When Mn<sub>2</sub>AuSnS<sub>4</sub> (I-42m, no. 121) is calculated with vdW-DF-C09, the magnetic moment per atom is 0.00 Bohr magnetons per atom.

We ran PBE0 on Li<sub>2</sub>CdTe<sub>2</sub> (P2<sub>1</sub>/m, no. 11) (at p = 1 GPa) and found that its computed electronic band gap is 2.18 eV.

We ran HISS on CrPtF6 (P-1) (on the lattice of CuPtF6) and found that its hole effective mass (harmonic mean over directions) is 2.167 m0 and its highest spin moment of any atom is 2.507 Bohr magnetons.

When SnZn<sub>4</sub>Se<sub>5</sub> (I4/mmm, no. 139) is calculated with HSE06, the computed electronic band gap is 0.00 eV.

When CeBiTe (P4/nmm, no. 129) (-1.5% (100) biaxial strain) is calculated with MACE-MPA-0 (machine-learned potential), the E<sub>strained</sub> − E<sub>unstrained</sub> is 3.319 meV per atom and the mean biaxial stress (tension positive) is -1.125 GPa.

When RhCu<sub>7</sub> (Fm-3m, no. 225) (+2% (001) biaxial strain) is calculated with r2SCAN, the D<sub>calc</sub> is 9.529 g/cm^3, the average distance from each atom to its closest neighbor is 2.545 Å, the shortest bond length from Rh to its first coordination sphere is 2.545 Å, the largest Rh–ligand distance in the first coordination shell is 2.608 Å and the lattice strain Δd/d<sub>0</sub> of the (001) planes is -3.002 %.

When C10H2F4O2S (P-1) (at 2 GPa) is calculated with r2SCAN+D3(BJ) (remark: doubtful: two programs disagree under rVV10), the lattice constant b is 7.844 Å, the unit-cell parameter c is 10.30 Å and the ΔV/V is -10.13 %. Measurements on C10H2F4O2S (P-1) find b = 7.638 Å (single crystal, 120 K, single-crystal X-ray diffraction, on the paper's own axes).

When Cs<sub>2</sub>NaP (P6<sub>3</sub>/mmc, no. 194) is calculated with PBEsol (remark: without LO-TO splitting), the highest phonon wavenumber at q = 0 (without LO–TO splitting) is 181 cm^-1.

We ran HSE06 on wurtzite ZnS (P63mc) (+3% biaxial strain in the (11-20) plane) and found that its computed direct band gap is 2.975 eV. Experiment gives unstrained ZnS (2H, P63mc) a band gap of 3.91 eV (2 K, gap at Gamma).

We ran MACE-MPA-0+D3(BJ) (machine-learned potential) on In3Al3S2Te4 (Cm) and found that its bulk modulus B<sub>0</sub> is 20 GPa.

When NdSCl (P4/nmm, no. 129) is calculated with SevenNet-0 (machine-learned potential), the lowest zone-center optical phonon frequency (negative if imaginary) is 52.42 cm^-1.

When CsMg<sub>2</sub>Cd<sub>2</sub>As<sub>3</sub> (Pmmm, no. 47) is calculated with TASK, the hole effective mass (harmonic mean over directions) is 0.530 m0.

When Au<sub>3</sub>Sn<sub>4</sub> (R-3m, no. 166) is calculated with SevenNet-l3i5 (machine-learned potential), the bulk modulus B<sub>0</sub> is 59 GPa.

We ran r2SCAN on MgLu<sub>2</sub>O<sub>4</sub> (Cmce, no. 64) and found that its computed direct band gap is 4.485 eV.

We ran HSE06 on Pt<sub>2</sub>Si (P-62m, no. 189) (shear strain of +3.38% between the [0001] and [1-100] directions) and found that its DOS within ~0.2 eV of E<sub>F</sub> is 0.164 states/eV per atom.

When Sn<sub>3</sub>SSe<sub>3</sub>Te<sub>2</sub> (P3m1, no. 156) is calculated with LDA (remark: doubtful: it includes the strain energy of another functional's geometry), the formation energy from the elements is -0.24 eV per atom.